DFT results

DFT-LDA run on ordered Sc0.5Al0.5N in No. 29 finished: average volume per atom = 11.3 Å³/atom
MEAM (force field) run on Cr3Si-type Mo3Pt, biaxially strained by -1% in the (001) plane finished: average volume per atom = 14.4 Å³/atom [measured: unstrained Mo3Pt (Pm-3n): volume = 15.50 Å³/atom (diffraction)]
DFT (PBEsol) run on BaLiSeF in No. 129 finished: C13 = 33.27 GPa, C33 = 54.03 GPa, C44 = 33.30 GPa, VRH Poisson's ratio = 0.253, polycrystalline longitudinal elastic wave velocity v_l = 4.070 km s⁻¹, transverse wave speed c_T in a polycrystalline solid = 2.341 km s⁻¹
HSE06 hybrid DFT run on Sr4OSe3 in No. 123 finished: calculated band gap E_g = 2.63 eV
rMS-RPBEl run on Ni2Pt in P-3m1 finished: magnetic moment = 0.59 μB per atom
mBJ run on MgAlInS2Te2 in No. 5, cell parameters taken from CdAlInS2Te2 (remark: doubtful) finished: hole effective mass (harmonic mean over directions) = 0.755 m_e
HSE06+D3(BJ) run on Ge3SSe5 in P31m finished: calculated band gap E_g = 0.52 eV
PET-MAD-S 1.6+D3(BJ) (machine-learned potential) run on In3Al2Sb2As3 in No. 44 finished: Hill shear modulus = 27.34 GPa, Young's modulus (Voigt–Reuss–Hill average) = 70.62 GPa, VRH Poisson's ratio = 0.291, Vickers hardness (empirical model) = 4.128 GPa, polycrystalline longitudinal elastic wave velocity v_l = 4.259 km s⁻¹, transverse wave speed c_T in a polycrystalline solid = 2.310 km s⁻¹
DFT (PBEsol) run on Pd4Cu3Ga in No. 139 finished: calculated band gap E_g = 0.00 eV
DFT-LDA run on TiIrCu4 in No. 216 finished: average volume per atom = 11.9 Å³/atom
optPBE-vdW run on Zr2TaMn3 in No. 123, +0.8% strain applied along the [001] axis (remark: doubtful) finished: DOS spin polarization near E_F = -37.14 %, elastic strain energy = -2.094 meV per atom, longitudinal stress in uniaxial tension (+) or compression (−) = 2.058 GPa
HSE06 hybrid DFT run on Ba2PtCoSb2 in No. 187 finished: electronic density of states near the Fermi level (within about 0.2 eV) = 0.201 states/eV per atom, DOS spin polarization near E_F = -19.85 %, maximum atom-resolved spin moment = 2.167 μ_B